Simulation summary

According to HSE06, PrSF (space group P4/nmm) (remark: 4f levels left out) has a theoretical energy gap of 2.16 eV. In the lab, it shows an optical gap of 2.6 eV (tetragonal, PbFCl type, diffuse reflectance). At the r2SCAN+rVV10 level, TiGeTe6 (space group C2/m) (no spin) shows a theoretical energy gap of 0.38 eV. According to GW (G0W0@r2SCAN), triclinic Ge3Si13 (space group No. 1) (start: r²SCAN) has a theoretical energy gap of 1.25 eV. At the r2SCAN+rVV10 level, hexagonal In2BaP2 (space group No. 194) shows a theoretical energy gap of 0.56 eV. At the HSE06 level, hexagonal CuBaP (space group No. 194) shows a theoretical energy gap of 0.26 eV. According to HSE06, tetragonal CdSb2O6 (space group No. 136) has a theoretical energy gap of 2.04 eV. As measured, CdSb2O6 (P-31m) has a band gap of 3.48 eV (powder, diffuse reflectance). According to HSE06, rhombohedral BiYCa2O6 (space group No. 146) has a theoretical energy gap of 3.79 eV. At the HSE06 level, monoclinic BiYS3 (space group No. 11) shows a theoretical energy gap of 2.34 eV. At the HSE06 level, orthorhombic SnNa3F7 (space group No. 74) shows a theoretical energy gap of 6.96 eV. According to r2SCAN, CeTc4P2 (space group P42/mnm) has a theoretical energy gap of 0.00 eV. At the DD-r2SCANH with spin-orbit coupling level, olivine-type SnMg2Se4 shows a theoretical energy gap of 2.64 eV. At the HSE06 level, Tl2F5 (space group C2/c) shows a theoretical energy gap of 0.00 eV.